DFT results

crystal	space group	case	functional	remark	result	measured
GeO₄Ti	Pnc2	with the lattice vectors of SnGeO₄	GGA-PBE	-	mean distance to the nearest neighbour 1.943 Å; mean distance from the Ti site to its 6 nearest neighbours 2.040 Å	-
Mg₄Se₃Te	P4̄3m	-	GGA-PBEsol	-	lowest optical phonon at the zone centre (negative if imaginary) 64.56 cm⁻¹; mean electronic relative permittivity 5.002; long-wavelength refractive index (mean over directions) 2.236; birefringence (extraordinary less ordinary index) 0.000	-
Fe₃Ni₂Pt	C2/m	-	EAM (force field)	-	bulk modulus 162 GPa	-
Al	Fm-3m	-	PW91	-	density of states at the Fermi level 0.416 states/eV per atom; mean Fermi velocity 14.42 10⁵ m/s	-
SnSe2	-	sheet, -1.2% biaxial strain in its plane	GGA-PBE	-	energy relative to the unstrained cell 3.029 meV/atom; mean in-plane stress, positive in tension -0.944 N/m	-
L12 Cu₃Pd	-	-	r2SCAN+rVV10	-	density of states within about 0.2 eV of the Fermi level 0.358 states/eV per atom	-
rock-salt cadmium(II) telluride	-	-	PBEsol+SOC	-	density of states within about 0.2 eV of the Fermi level 0.451 states/eV per atom; mean Fermi velocity 5.468 10⁵ m/s	-
Cd₄GeO₁₂SiSn₂	R3̄	-	r2SCAN+rVV10	-	hole mass (harmonic mean over directions) 2.054 m_e	-
MoSeTe	P6̄m2	-	PET-OMat-S+D3(BJ) (machine-learned potential)	-	volume 21.8 Å³ per atom	-
GePtRuSi	Pmn2₁	-	r²SCAN	-	formation energy -0.56 eV per atom	-
BiPTa2O4Se4	Cm	-	GGA-PBE	-	calculated band gap 1.61 eV	-
Ni₅Pd₃Si₈	Pm	biaxial ε_∥ = -1.5%, (010) plane	GGA-PBE	-	density of states within about 0.4 eV of the Fermi level 0.291 states/eV per atom; energy relative to the unstrained cell 3.252 meV/atom; mean in-plane stress, positive in tension -2.645 GPa	-
CuPt-ordered AsGa₂Sb	R3m	under 4.5 GPa	PET-OMat-S (machine-learned potential)	-	volume 25.0 Å³ per atom	-
willemite-II trisilicon tetranitride	-	biaxial ε_∥ = -2%, (001) plane	LDA	-	energy relative to the unstrained cell 8.390 meV/atom; mean in-plane stress, positive in tension -7.023 GPa	-
PtSTe	-	2D sheet	GGA-PBEsol	-	density of states within about 0.2 eV of the Fermi level 1.139 states/eV per atom	-
MnNiPdPt	Pmmm	-	GGA-PBE	doubtful	density of states within about 0.2 eV of the Fermi level 0.901 states/eV per atom; mean Fermi velocity 3.131 10⁵ m/s; spin polarisation near the Fermi level -8.44 %	-
Ca₂N₂Zn	I4/mmm	biaxial ε_∥ = +1.6%, (001) plane	GGA-PBEsol	without LO-TO splitting	highest zone-center phonon frequency 686 cm⁻¹	-
elpasolite F₆K₂LiSc	-	under 6 GPa	GGA-PBE	-	calculated smallest direct gap 6.939 eV	-
O₄PTa	Cmmm	+3% axial strain along [010] at fixed cross-section	PET-OMAD-S (machine-learned potential)	without LO-TO splitting	highest zone-center phonon frequency 718 cm⁻¹	-
Al4P3As	I-42m	+1% biaxial strain in the (001) plane	GGA-PBEsol	-	strain normal to the (001) plane -1.047 %	-
GaS₄V	Cmmm	-	GGA-PBEsol	-	lattice constant a 7.838 Å; lattice constant b 8.286 Å; density 3.764 g/cm³; mean distance to the nearest neighbour 2.318 Å; longest distance from Ga to its first shell of neighbours 2.565 Å	-
Ag₂LiSn	Pm3̄m	-	GGA-PBEsol	-	volume 17.6 Å³ per atom	Ag2LiSn (Fm-3m): volume = 17.90 Å³/atom (293 K, diffraction)
C₄CrLa₂	Ibam	-	GGA-PBE	-	largest spin moment on one atom 0.810 μB	-
Na2F	P-3m1	-	LDA	-	calculated band gap 0.00 eV	-
Co₃Fe₂Ni	Cm	biaxial ε_∥ = +2.25%, (100) plane	GGA-PBE	-	longest distance from Ni to its first shell of neighbours 2.891 Å; strain normal to the (100) plane -1.914 %	-
diamond-cubic Ge	Fd-3m	-	Tersoff (force field)	-	bulk modulus 76 GPa	bulk modulus = 77 GPa (experimental reference value)
AlGa₃P₄	P3m1	-1% uniaxial deformation along [0001]	GGA-PBEsol	-	lowest optical phonon at the zone centre (negative if imaginary) 60.95 cm⁻¹; mean electronic relative permittivity 9.890; long-wavelength refractive index (mean over directions) 3.145	-
cotunnite HfO2	Pnma	at 3 GPa	GGA-PBE	-	calculated band gap 3.38 eV	HfO2 (monoclinic, P21/c) at ambient pressure: band gap = 5.8 eV
CoPt2Ni	Pmmm	-4.5% biaxial strain in the (001) plane	GGA-PBEsol	-	longest distance from Ni to its first shell of neighbours 2.793 Å; strain normal to the (001) plane 4.638 %	-
CuAu-ordered AlGaN₂	-	-	GGA-PBE	-	formation energy -0.91 eV per atom	-
AlCNbTi	P6̄m2	-	LDA	-	volume 13.7 Å³ per atom	-
In₄S₃Se₃	P2/m	biaxial ε_∥ = +1.5%, (001) plane	optB88-vdW	doubtful: the gap is so narrow that the bands may be crossed or inverted	calculated smallest direct gap 0.261 eV	-